DFT results

compound & symmetry & theory & result & expt. \\
\hline
Y$_5$Gd$_3$O$_{12}$ & R$\bar{3}$, No. 148 & HSE & calculated minimum direct band gap 5.49 eV & - \\
Mg$_2$As$_2$O$_7$·2H$_2$O & P2$_1$/c, No. 14 & HSE & calculated minimum direct band gap 5.85 eV & - \\
rock-salt germanium(II) selenide & - & r2SCANh & calculated minimum direct band gap 0.17 eV; ρ$_{calc}$ 5.67 g cm⁻³; energy relative to competing phases 137 meV/atom & GeSe (Pnma): smallest direct gap 1.15 eV (single crystal, room-temperature absorption); GeSe (orthorhombic, Pnma): density 5.52 g/cm³ \\
Bi$_2$AgRbO$_4$ & C2/m, No. 12 & HSE & calculated minimum direct band gap 3.03 eV & - \\